We ran GGA-PBEsol on a (10-10) thin film of ruthenium (about 9 Å thick, with Pd for the outermost Ru) and found that its density of states within about 0.2 eV of the Fermi energy is 1.211 states/eV per atom.
When a neutral lithium-site vacancy (VLi) in NbMn₃Li₂O₈ (C2/m, monoclinic) (28-atom cell) is calculated with GGA-PBE (remark: doubtful: the moment doesn't fit the electron count, so bands are partly filled on this k-mesh), the total magnetic moment per cell is 6.657 Bohr magnetons and the largest local magnetic moment (spin contribution) is 3.517 Bohr magnetons.
Experimentally, FeBr3 (R-3) has an ordered moment of 4.9 μB (single crystal, for Fe, 4.8 K, single-crystal neutron diffraction). When iron(III) bromide (R-3, rhombohedral) is calculated with r²SCAN+rVV10, the largest local magnetic moment (spin contribution) is 3.907 Bohr magnetons.
We ran GGA-PBEsol on ordered Hf₀.₅Ti₀.₅Ge (Amm2, orthorhombic) and found that its lowest Γ-point phonon frequency excluding acoustic modes (imaginary reported as negative) is 41.29 cm-1.
We ran WC on Hg₂NaSI (P4/mmm, tetragonal) (remark: doubtful: the cell and its end members may not have kept one structure) and found that its enthalpy of mixing ΔH_mix from the Pm-3m end members Na₃SI and Hg₃SI is -53.67 meV atom⁻¹.
We ran LDA on a two-dimensional crystal of 1T-platinum diselenide (P-3m1, trigonal) (3 layers) (remark: doubtful) and found that its density of states within about 0.2 eV of the Fermi energy is 0.176 states/eV per atom.
We ran GGA-PBEsol on a neutral nickel self-interstitial (Niᵢ) in hexagonal perovskite rubidium nickel chloride (30-atom cell, from the pure elements) (remark: doubtful: it includes the strain energy of another functional's geometry) and found that its E_form is 2.11 eV.
We ran GGA-PBE on a neutral germanium-site vacancy (VGe) (site 1 of 6) in ordered Sn₀.₂₅Si₀.₂₅Ge₀.₅ (Pm, monoclinic) (24-atom cell, from the pure elements) and found that its E_form is 1.14 eV.
When hafnium nitride (P6₃/mmc, hexagonal) is calculated with GGA-PBEsol, the density of states within about 0.4 eV of the Fermi energy is 0.237 states/eV per atom.
As measured, NbAs (I41md) has a volume of 17.39 Å³/atom (diffraction). We ran GGA-PBEsol on niobium arsenide (I4₁md, tetragonal) and found that its mean atomic volume is 17.1 Å3/atom.
When SiO2 (amorphous) is measured, the ionisation energy is 9.4 eV. When the (110) surface of orthorhombic tridymite (silica) (C222₁, orthorhombic) (13.2 Å film) is calculated with PBEsol+D3, the ionisation energy is 6.16 eV.
We ran GGA-PBE on an IrMn₃(10-10) slab (P6₃/mmc, hexagonal) (13.4 Å film) (remark: doubtful) and found that its density of states within about 0.2 eV of the Fermi energy is 1.019 states/eV per atom.
We ran GGA-PBE on an AgCa₂Si(010) slab (Amm2, orthorhombic) (3.9 Å film) and found that its E_vac − E_F is 2.38 eV.
We ran GGA-PBEsol on orthorhombic tungsten phosphide (remark: doubtful: it includes the strain energy of another functional's geometry) and found that its formation energy per atom is -0.47 eV atom⁻¹.
We ran GGA-PBEsol on a sheet of W2MoReSe8 and found that its total magnetic moment per atom is 0.07 Bohr magnetons per atom.
We ran vdW-DF-cx on Cu₄CoIrMoW (Amm2, orthorhombic) (remark: doubtful: it includes the strain energy of another functional's geometry) and found that its formation energy per atom is 0.19 eV atom⁻¹.